Computed values

tetragonal Sn4SSe2Te [No. 123] (with the lattice vectors of Pb4SSe2Te) was studied in DFT-LDA, where its theoretical E_gap equals 0.00 eV. Experiment gives unstrained AgGaSe2 (I-42d) a band gap of 1.76 eV (powder, room-temperature reflectance). chalcopyrite silver gallium selenide (+0.8% [110] uniaxial strain) was studied in DD-r²SCANH, where its theoretical E_gap equals 1.55 eV. Within HSE06 hybrid DFT, monoclinic AuNaP2 [No. 8] is found to have a theoretical E_gap of 0.65 eV. Within DD-r²SCANH, monoclinic Na2KN9 [No. 12] is found to have a theoretical E_gap of 7.90 eV.